Calculations on SrHfSbBi [R3m] with GGA-PBEsol yield a density of states within about 0.2 eV of the Fermi level of 0.243 states/eV per atom and a mean Fermi velocity of 6.098 10⁵ m/s.
Calculations on a sheet of HfPtS4 [P2/m] (1 layer) with optB88-vdW (remark: doubtful: the cell's symmetry or starting geometry may have kept it from a lower structure) yield a cleavage energy of 0.41 J/m².
With PET-OMat-S (machine-learned potential), we obtain for the (11-20) surface plane of Ga2NP [R3m] (slab thickness = 5.3 Å) a surface energy of 0.66 J/m².
Calculations on h-ScN [P6_3/mmc] with GGA-PBEsol yield a formation energy of -1.94 eV per atom. In the lab, ScN (Fm-3m) shows a formation enthalpy of -75 kcal/mol (298 K).
With LAK, we obtain for a P-on-C substitution (P_C) (site 5 of 5) in SiC [P3m1] (sublattice concentration 1/20) (remark: doubtful) a net spin moment of the cell of 0.250 μB and a largest spin moment on one atom of 0.016 μB.
With HSE06, we obtain for Sb substituting for Te in a sheet of MoTe2 (7.14% Sb) (remark: doubtful) a work function of 5.05 eV.
With PBE0@PBE, we obtain for a nanosheet of rhombohedral BN (1 monolayer) a computed band gap of 6.33 eV. Measurements on BN (R3m) find an optical gap of 6.15 eV (film, 1 layer, 4 K, deep-UV reflectance contrast).
Calculations on the (1 0 0) surface plane of YAl2N3 [P2_1/m] (slab thickness = 5.6 Å) with r²SCAN yield a surface energy of 3.13 J/m².
With GGA-PBE, we obtain for As substituting for Pb in TaPbSe2 [P-6m2] (25% As) a lattice constant a of 3.475 Å, a lattice constant c of 9.401 Å, a mean distance from the doped site to its 8 nearest neighbours of 3.357 Å and a change in volume per atom of -1.251 %.
With r²SCAN, we obtain for Nb2OC [Imm2] a computed band gap of 0.18 eV.
With PET-OMAD-S (machine-learned potential), we obtain for the (0 0 1) surface plane of MoAlB MAB phase (slab thickness = 6.2 Å) a surface energy of 2.81 J/m².
With PET-OMAD-S (machine-learned potential), we obtain for the (1 1 0) surface plane of L10 AuCu (slab thickness = 8.1 Å) a surface energy of 1.42 J/m².
Calculations on ThNiIn [P-62m] with r²SCAN yield a lattice constant a of 7.320 Å, a lattice constant c of 4.154 Å, a density of 10.48 g/cm³, a mean distance to the nearest neighbour of 2.851 Å and a shortest distance between two atoms of 2.732 Å. Experimentally, ThNiIn (P-62m) has a = 7.367 Å (Fe2P type, along a).
Calculations on CsTlSnCl6 [F-43m] with LDA yield a shear modulus (Hill average) of 14.60 GPa, a Young's modulus (Hill average) of 37.77 GPa, a highest zone-centre vibration of the computed cell of 308.4 cm⁻¹, a Poisson's ratio (Hill average) of 0.294, a longitudinal speed of sound in a polycrystal of 3.208 km/s and a transverse speed of sound in a polycrystal of 1.733 km/s.
Calculations on the (10-10) surface plane of WMoC2 [P-3m1] (slab thickness = 10.1 Å) with GGA-PBE yield a surface energy of 2.32 J/m².
Calculations on a neutral Be-on-As antisite defect (Be_As) in K2Be2AsP [P-6m2] (24-atom cell, chemical potentials of the pure elements) with GGA-PBEsol yield a formation energy of 4.75 eV.
Calculations on the (1 1 1) surface plane of diamond-cubic Ge [Fd-3m] (9.8 Å film with H-terminated surfaces) with LDA yield a surface energy relative to the bulk and H2 molecules of 0.168 J/m².
With PBE+D3, we obtain for the (0 1 0) surface plane of SiO2 [Pna2_1] (slab thickness = 14.3 Å) (remark: doubtful: it includes the strain energy of another functional's geometry) a surface energy of 1.88 J/m². Experimentally, SiO2 (phase not stated) has a mean surface energy of 0.287 J/m².
Calculations on TaWS4 [Cm] with rev-vdW-DF2 yield a density of states within about 0.2 eV of the Fermi level of 0.399 states/eV per atom.
Calculations on RuCuAl12 [Amm2] with r²SCAN yield a density of states within about 0.4 eV of the Fermi level of 0.388 states/eV per atom.
Calculations on a Hf-on-Na substitution (Hf_Na) in C15 NaAu2 (sublattice concentration 1/8) with GGA-PBE yield a lattice constant a of 7.909 Å, a mean distance from the doped site to its 16 nearest neighbours of 3.282 Å and a change in volume per atom of -1.168 %.
Calculations on an In-on-Li substitution (In_Li) in LiFe2ZnAs2 [P4mm] (sublattice concentration 1/4) with MACE-MPA-0 (machine-learned potential) yield a substitution energy of 1.40 eV.
With r²SCAN, we obtain for rock-salt ZrC [Fm-3m] a bulk modulus of 231 GPa. Experimentally, it has a bulk modulus of 209 GPa (ultrasonic).
Calculations on the (110) surface of Rb2NaCoF6 [Fm-3m] (6.1 Å film) with PBE+U yield a magnetic moment of 0.40 μB per atom.